Crystal & Symmetry & Case & Functional & Remark & Result & experiment \\
\hline
monoclinic HfGeSi$_{2}$O$_{8}$ & P2 & on the lattice of HfSnSi2O8 & PBE & - & harmonic mean of the directional hole effective masses 2.817 m_0 & - \\
orthorhombic ordered In$_{0.5}$Ga$_{0.5}$Se & I222 & +3.6% biaxial strain in the (001) plane & r2SCAN & - & largest Ga–ligand distance in the first coordination shell 3.457 Å; strain perpendicular to the (001) plane -2.583 % & - \\
Ru2Co3Cu5 & P-6m2 & -1% biaxial strain in the (10-10) plane & PET-OMat-S (machine-learned potential) & - & energy difference ΔE with respect to the unstrained lattice 2.304 meV/atom; mean in-plane stress (negative in compression) -3.147 GPa & - \\
WS$_{2}$ (tungsten disulphide) & - & isolated sheet & PBEsol & - & E$_{vac}$ − E$_{CBM}$ 3.80 eV & - \\
trigonal CoAgCu & P3m1 & - & r2SCAN & not the ground state & net magnetization 0.61 μB/atom & - \\
antifluorite lithium telluride & - & - & PBE+D4 & - & volume 22.1 A^3/atom & volume = 22.93 Å³/atom (diffraction) \\
rock-salt cesium iodide & - & - & PBEsol & without LO-TO splitting & highest phonon wavenumber at q = 0 (without LO–TO splitting) 62 cm^-1 & CsI (Pm-3m): highest zone-centre phonon = 63.71 cm⁻¹ (measured phonon dispersion) \\
GaAl3N4 & Pm & -3% uniaxial strain along [100] & PBE0@PBE & - & calculated E$_{g}$ 5.35 eV & GaAl3N4 (alloy, P63mc): band gap = 5.2 eV (film, doped, 295 K, photoluminescence) \\